First-principles data

## Se5S (C2), neutral Se antisite on the S site (Se_S), supercell size: 36 atoms
revPBE+D3(BJ) results
computed widest gap near the Fermi level: 0.655 eV
computed gap between filled and empty levels: 0.655 eV

## wurtzite cuprous chloride (11-20) surface (P63mc), thickness t = 9.3 Å
rSCAN results
ionization potential: 5.41 eV

## AlGa5PAs2Sb3 (Pm)
PET-OMat-S (machine-learned potential) results
longitudinal speed of sound in a polycrystal: 4.479 km/s
transverse speed of sound in a polycrystal: 2.628 km/s
elastic Debye temperature: 291.8 K

## CdCrSTe (11-20) surface (P3m1), thickness t = 5.7 Å
DFT-PBEsol results
net magnetic moment: 0.67 μB per atom

## PtZrS2Se2, I-for-S substitution (I_S) (next to 1 Pt and 2 Zr) in a sheet, 8.33% I doping
DFT-PBEsol results
remark: doubtful
ionization potential: 5.52 eV

## ordered CdS0.6Se0.4 (11-20) surface (R3m), thickness t = 6.4 Å
PBE+D3(BJ) results
remark: doubtful: it includes the strain energy of another functional's geometry
surface energy: 0.58 J/m²

## ordered Si0.5Sn0.25Ge0.25 (P4/mmm)
DFT-PBE results
bulk modulus: 72 GPa

## Ni2Ta (110) surface (I4/mmm), thickness t = 9.0 Å
DFT-PBEsol results
density of states within about 0.2 eV of the Fermi level: 0.621 states/eV per atom

## B31 manganese monophosphide (001) surface, thickness t = 11.7 Å
DFT-PBE results
mean distance to the nearest neighbour: 2.271 Å
distance between the film's outermost nuclei: 10.95 Å
shortest distance between two atoms: 2.251 Å

## Sb2Se3 (antimony(III) selenide) (Pnma)
PBE+rVV10L results
computed band gap: 0.75 eV
expt.: band gap = 1.2 eV (orthorhombic, 0 K, approximate)

## Nb (Im-3m)
DFT-PBEsol results
volume: 17.5 Å³ per atom
expt.: volume = 18.07 Å³/atom (diffraction)

## CuPt-ordered InGaSb2 (R3m), (11-20) surface, 9.1 Å film
DFT-r2SCAN results
electron affinity: 3.91 eV

## Sr4Al6O13 (I-43m)
SevenNet-l3i5 (machine-learned potential) results
formation energy: -3.03 eV per atom

## zinc-blende ZnS (110) surface (F-43m), thickness t = 7.6 Å
DFT-HSE06 results
ionization potential: 6.77 eV
expt.: ionisation energy = 7.5 eV ((110) face, photoemission)

## GeS2 (germanium(IV) sulfide), neutral Ge vacancy (V_Ge) in a sheet, supercell size: 36 atoms
DFT-HSE06 results
remark: doubtful
computed widest gap near the Fermi level: 1.719 eV

## CdGa4As4S (R3m)
DFT-PBEsol results
formation energy: -0.37 eV per atom

## Ti2HgSn (Pmmm), (110) surface, 9.7 Å film
DFT (LDA) results
density of states within about 0.2 eV of the Fermi level: 1.034 states/eV per atom

## Cu2KRbO4 (010) surface (Amm2), thickness t = 4.7 Å
DFT-PBEsol results
ionization potential: 3.16 eV

## LaFe4Sb12 (Im-3), Co substituting for Fe, 25% Co
DFT-r2SCAN results
remark: doubtful: the average over energy may be far from the value at the Fermi level itself, and can even change the other way
density of states within about 0.4 eV of the Fermi level: 0.100 states/eV per atom

## wurtzite magnesium telluride (11-20) surface (P63mc), thickness t = 6.8 Å
r2SCAN+rVV10 results
ionization potential: 6.05 eV

## NiLiOS (11-20) surface (R3m), thickness t = 9.1 Å
DFT-PBEsol results
density of states within about 0.2 eV of the Fermi level: 0.422 states/eV per atom

## Ti4CN3 (Cmmm), neutral N vacancy (V_N) (site 2 of 2), 32 atoms per supercell, pure elements as reference
DFT-PBEsol results
formation energy: 2.60 eV

## Al2SrSi2 (11-20) surface (P-3m1), thickness t = 10.4 Å
PBE+D3 results
remark: doubtful: it includes the strain energy of another functional's geometry
surface energy: 0.97 J/m²

## ZnCd3Se2Te2 (11-20) surface (P3m1), thickness t = 11.1 Å
PBE0@PBE results
ionization potential: 6.23 eV